First-principles data

thallium niobium oxide (Tl3NbO4) (Imm2, #44), 4 GPa; MACE-MPA-0 (machine-learned potential); volume: 20.3 Å³ per atom
Ag2In2SSe3 (C2, #5); optPBE-vdW; volume: 28.3 Å³ per atom
lithium zinc aluminum oxide (LiZn2AlO4) (I-42m, #121); DFT-HSE06; volume: 11.0 Å³ per atom
zirconium dialuminide (P6/mmm, #191); HISS+SOC; volume: 17.8 Å³ per atom
skippenite (Bi2Se2Te), 1.5 GPa; PET-MAD-S 1.6+D3(BJ) (machine-learned potential); volume: 29.5 Å³ per atom [observed: Bi2Se2Te (R-3m) at ambient pressure: volume = 29.43 Å³/atom (diffraction)]
cobalt palladium nitride (Co3PdN) (Pm-3m, #221); BEEF-vdW; volume: 11.1 Å³ per atom
intermetallic CoPtFe (Imm2, #44); DFT-PBEsol; volume: 12.4 Å³ per atom
In4AlN2Sb3 (R3m, #160); HSE12s; volume: 24.9 Å³ per atom
aluminum bismuth oxide (AlBiO3) (C2/m, #12); DFT-PBEsol; volume: 12.1 Å³ per atom
intermetallic Sc2TiRh3 (Cmmm, #65); DFT-r2SCAN; volume: 16.0 Å³ per atom
YCuOSe (P4/nmm, #129), 5 GPa; DFT-HSE06; volume: 15.6 Å³ per atom
AlTaO4 (C2/m); BEEF-vdW; volume: 12.1 Å³ per atom [observed: volume = 11.73 Å³/atom (diffraction)]